First-principles data

According to HSE06, PTaO₄ in Cmmm, #65 (uniaxial ε_[010] = +3%, ε⊥ = 0) has a calculated band gap of 0.00 eV. At the PBEsol+D3(BJ) level, Mg2SSe in R-3m shows a calculated band gap of 2.00 eV. At the PBEsol level, Li2HN in R3m shows a calculated band gap of 2.62 eV. At the GW (G0W0@PBE) level, MgZn3O4 in P3m1 shows a calculated band gap of 2.38 eV. When Mg0.25Zn0.75O (alloy, wurtzite, P63mc) is measured, the band gap is 3.8 eV (film, 300 K, optical absorption). At the HSEsol level, 2H delafossite AgAlO₂ shows a calculated band gap of 2.92 eV. As measured, AgAlO2 (orthorhombic β, Pna21) has a band gap of 2.95 eV. According to PBE, ScInO₃ in P6₃/mmc, #194 has a calculated band gap of 2.39 eV. According to GW (G0W0@PBE), Pb₂TiSnO₆ in Fm3̄m, #225 has a calculated band gap of 3.79 eV. At the LDA level, Ni2SeS in P-6m2 (+3.6% shear strain between [1-100] and [0001]) shows a calculated band gap of 0.00 eV. According to PBE+D3(BJ), TaWSe₄ in Pmmn, #59 (uniaxial ε_[001] = +2%, ε⊥ = 0) has a calculated band gap of 0.00 eV. According to optB88-vdW, CdZn₂S₃ in P3m1, #156 has a calculated band gap of 1.51 eV. According to HSE06, CdHgBr₄ in P4̄m2, #115 (biaxial ε∥ = -1%, (001) plane) has a calculated band gap of 2.67 eV. According to GFN1-xTB (tight binding), GaB₅N₃P₃ in Amm2, #38 (remark: doubtful: so small a gap may close between the k-points) has a calculated band gap of 0.03 eV.